Calculations on CuPt-ordered GaAlAs2 [R3m] with HSE06@PBE yield a calculated band gap of 1.38 eV.
Calculations on ordered PbSe₀.₂₅Te₀.₇₅ [R-3m] (uniaxial strain ε = -1.5% along [11-20]) with rev-vdW-DF2 yield a calculated band gap of 0.63 eV.
Calculations on titanium dioxide-II (uniaxial [001] strain of +1.6%, laterally clamped) with DFT (PBEsol) yield a calculated band gap of 2.52 eV. Measurements on TiO2 (Pbcn) find a band gap of 3.18 eV (powder, nanostructure, valence-loss EELS and UV-VIS diffuse reflectance).
Calculations on Mn₂As (dimanganese arsenide) [P4/nmm] (uniaxial strain ε = +1.2% along [110]) with DFT (PBEsol) yield a calculated band gap of 0.00 eV.
With HSE06@PBE, we obtain for Na₃PS₄ (sodium thiophosphate) [P-42₁c] (P = 6 GPa) a calculated band gap of 2.98 eV. When Na3PS4 (P-421c) at ambient pressure is measured, the band gap is 4.05 eV (powder, UV-vis diffuse reflectance).
Calculations on ordered Ga₀.₅Al₀.₅BN₂ [Amm2] (uniaxial strain ε = +1% along [100]) with GW (G0W0 from PBE) yield a calculated band gap of 4.50 eV.
Calculations on fluorite-type strontium fluoride (+2% biaxial (110) strain at constant perpendicular cell length) with GW (G0W0 from PBE) yield a calculated band gap of 9.96 eV.
Calculations on a 2D slab of PtTe₂ (platinum ditelluride) (+1% equibiaxial in-plane strain) with HSE06@PBE yield a calculated band gap of 1.11 eV.
Calculations on 2H-tungsten ditelluride with HSEsol yield a calculated band gap of 1.24 eV. Experiment gives WTe2 (1T' monolayer, Pmn21) a band gap of 0.06 eV (monolayer, film, ARPES).
Calculations on NiFe [R-3m] with MS2 yield a calculated band gap of 0.00 eV.
Calculations on CuPt-ordered In₀.₅Al₀.₅P [R3m] (uniaxial strain ε = +0.75% along [11-20]) with HSE06@PBE yield a calculated band gap of 2.06 eV. Experiment gives In0.5Al0.5P (zincblende random alloy, F-43m) a smallest direct gap of 2.6 eV (film, low-temperature optical absorption).
With r2SCAN+rVV10, we obtain for ordered W₀.₅Mo₀.₅N [Imm2] a calculated band gap of 0.00 eV.
With HSE06@PBE, we obtain for wurtzite magnesium telluride [P6₃mc] (+3% biaxial (10-10) strain at constant perpendicular cell length) a calculated band gap of 2.78 eV. As measured, unstrained MgTe (β, wurtzite, P63mc) has a band gap of 3.49 eV (direct).
Calculations on SnIn₂ZnO₆ [P-6m2] (P = 10 GPa) with DFT (PBE) yield a calculated band gap of 0.00 eV.
Calculations on a 2D slab of InSe (indium monoselenide) with revPBE+D3(BJ) yield a calculated band gap of 1.84 eV.
With PBE+D3(BJ), we obtain for CuBiSrSe₃ [Cmcm] a calculated band gap of 1.28 eV.
With HSE06@PBE, we obtain for wurtzite boron nitride (+2% (11-20) biaxial strain) a calculated band gap of 6.51 eV. Measurements on unstrained BN (phase not stated) find a band gap of 5.8 eV (298 K).
Calculations on YScTa2O8 [P2] (-0.75% biaxial strain in the (010) plane) with r2SCAN meta-GGA yield a calculated band gap of 4.68 eV.
With HSE06 hybrid DFT, we obtain for La2ScAlO6 [P4/mmm] a calculated band gap of 4.36 eV.
Calculations on Mg2ZrGeO6 [R3] with HSE06 hybrid DFT yield a calculated band gap of 5.54 eV.
With rVV10, we obtain for CuNa₂LiSe₂ [P-6m2] (-0.5% (0001) biaxial strain) a calculated band gap of 0.26 eV.
Calculations on A-type Y2O3 [P-3m1] (+3% biaxial strain in the (11-20) plane) with PBE0@PBE yield a calculated band gap of 6.65 eV. When unstrained Y2O3 (Ia-3) is measured, the band gap is 5.6 eV (approximate value).
With DFT (PBEsol), we obtain for a 2D slab of TiPS₄ a calculated band gap of 0.00 eV.
With DFT (PBEsol), we obtain for ScLi [Pm-3m] a calculated band gap of 0.00 eV.
With BLYP, we obtain for YNaAsBr [R3m] (P = 6 GPa) a calculated band gap of 2.06 eV.
Calculations on Pb₅MgSe₃Te₃ [P3m1] with HSEsol yield a calculated band gap of 1.09 eV.
With rev-vdW-DF2, we obtain for ordered W₀.₅Mo₀.₅Se₀.₅Te₁.₅ [P3m1] a calculated band gap of 0.62 eV.
Calculations on SrEuS₂ [P4/mmm] with PBE+U yield a calculated band gap of 0.72 eV.
With revPBE, we obtain for CuTi [P-6m2] (P = 2.5 GPa) a calculated band gap of 0.00 eV.
With HSE06@PBE, we obtain for Ge2BiSbS5 [Cm] a calculated band gap of 0.70 eV.
With PBE+D3+U, we obtain for SnZnO2 [P4mm] (at 1 GPa) a calculated band gap of 1.19 eV.
Calculations on β-quartz silica (+2% (0001) biaxial strain) with HSE06@PBE yield a calculated band gap of 7.38 eV. Experimentally, unstrained SiO2 (amorphous, fused silica) has a band gap of 9.0 eV (298 K).